Computed values

Formula, Symmetry, System, Functional, Result, measured
MgGeO3, P21/m, at 1 GPa, r²SCAN+D3(BJ), calculated lowest direct band-gap energy E_dir 3.988 eV, "MgGeO3 (Pbca) at ambient pressure: optical gap = 5.68 eV (polycrystal, 295 K, diffuse reflectance)"
orthorhombic Mg2TiO4, "Imma, No. 74", -2.4% isotropic strain within the (010) plane, rSCAN, calculated lowest direct band-gap energy E_dir 3.801 eV, -
monoclinic Cs2BaPb2Te4, "C2/m, No. 12", shear strain of +2.4% between the [001] and [010] directions, evGW0@r²SCAN, calculated lowest direct band-gap energy E_dir 1.632 eV, -
W3MoO12, I4mm, "+2.4% uniaxial strain along [100], other dimensions held", GW (G0W0@r²SCAN), calculated lowest direct band-gap energy E_dir 1.032 eV; median ħω of optical transitions 5.104 eV, -
orthorhombic Ag2PdF3Br, "Amm2, No. 38", -, B1WC, calculated lowest direct band-gap energy E_dir 2.006 eV, -
orthorhombic Ta2MoO8, "Cmm2, No. 35", -, B3LYP, calculated lowest direct band-gap energy E_dir 3.091 eV, -
rhombohedral LuAlO3, "R3m, No. 160", at the lattice parameters of BiAlO3, hybrid DFT (HSE06), calculated lowest direct band-gap energy E_dir 5.879 eV; hole effective mass (harmonic mean over directions) 1.002 m₀; median ħω of optical transitions 11.13 eV, -
rhombohedral NaNCO, "R3m, No. 160", -, hybrid DFT (HSE06), calculated lowest direct band-gap energy E_dir 6.103 eV; hole effective mass (harmonic mean over directions) 2.499 m₀, -
tetragonal ordered Mo0.5W0.5O3, "P4mm, No. 99", [110] axis strained uniaxially by -2.4%, GW (G0W0@PBE), calculated lowest direct band-gap energy E_dir 0.948 eV, -
monoclinic GaAl6NAs6, "Cm, No. 8", [100] axis strained uniaxially by +2.4%, hybrid DFT (HSE06), calculated lowest direct band-gap energy E_dir 0.983 eV, -
MgGaScSe2STe, P1, on the lattice of MgGaAlSe2STe, SG4, calculated lowest direct band-gap energy E_dir 1.786 eV, -
triclinic Co8P8Te5Se3, "P1, No. 1", "(001) in-plane biaxial strain of -3%, no out-of-plane cell relaxation", GW (G0W0@PBEsol), calculated lowest direct band-gap energy E_dir 0.910 eV, -
monoclinic In3Al2NSb4, "C2, No. 5", -, hybrid DFT (HSE06), calculated lowest direct band-gap energy E_dir 0.250 eV; median ħω of optical transitions 3.350 eV, -
weberite-type La3NbO7, "Pnma, No. 62", -, DD-r²SCANH, calculated lowest direct band-gap energy E_dir 5.003 eV, -
monoclinic C10H2I2O2S2, "P2_1/c, No. 14", under 1.5 GPa pressure, r²SCAN+D3(BJ), calculated lowest direct band-gap energy E_dir 0.838 eV, -
orthorhombic C6H11AuCl2S3, "P2_12_12_1, No. 19", "uniaxial [001] strain of +2%, laterally clamped", HSE06+D3, calculated lowest direct band-gap energy E_dir 4.727 eV; hole effective mass (harmonic mean over directions) 4.927 m₀, -